compound & symmetry & system & functional & volume [Å³ per atom] & observed \\
\hline
Mo₁₁Ta₅ & P4/mmm & - & r²SCAN & 16 & - \\
ZnMg₃S₄ & P-43m & - & r2SCAN+rVV10 & 22 & - \\
TaHfB₃ & Cmcm & - & r²SCAN & 10 & - \\
TiDySi & P4/nmm & NSP calculation & r²SCAN & 20 & - \\
VSe2I2 & C2/m & - & r2SCAN+D4 & 30 & - \\
Sc₄SbTe₃ & I4/mmm & - & r2SCAN+rVV10 & 25 & - \\
YSb₇P₈O₃₂ & Cm & - & rev-vdW-DF2 & 13 & - \\
3C-Ag & - & - & r²SCAN & 17 & volume 17.06 Å³/atom (diffraction) \\
zinc-blende InSb & F-43m & - & r²SCAN & 35 & volume 33.85 Å³/atom (diffraction) \\
Mo₃Zn₂O₈ & P6₃mc & - & r2SCAN+U & 11 & volume 11.06 Å³/atom (293 K, diffraction) \\
Mo3Zn2N & P4132 & - & r²SCAN & 13 & - \\
Al₂Ir₃Ta & P-3m1 & - & r²SCAN & 15 & - \\
B19 PtNb & - & - & GGA-PBEsol & 16 & - \\
Sr₁₁Sb₁₀ & Immm & - & r²SCAN & 35 & Sr11Sb10 (I4/mmm): volume 33.36 Å³/atom (130 K, diffraction) \\
Li₅SbO₅ & C2/m & - & r²SCAN & 10 & volume 9.64 Å³/atom (diffraction) \\
MnZn₃₅O₃₆ & P3m1 & - & r²SCAN & 12 & - \\
Cu2ZnSiSe4 & Pmn21 & - & HSEsol & 21 & - \\
VAlO₄ & P-1 & - & r²SCAN & 12 & - \\
CdRhCe & Cmcm & - & r²SCAN & 22 & - \\
Nb₃CrIn₄Bi₈O₂₈ & P1 & - & r²SCAN & 14 & - \\
ErTl₃Se₃ & P2₁/m & - & r²SCAN & 32 & - \\
2H-LiNbS2 & P63/mmc & - & r2SCAN+rVV10 & 16 & volume 15.49 Å³/atom (diffraction) \\
SrCr2O4 & Pmmn & - & HSE & 12 & volume 12.51 Å³/atom (diffraction) \\
Li2NiSn3O8 & R-3m & - & r2SCAN+U & 12 & - \\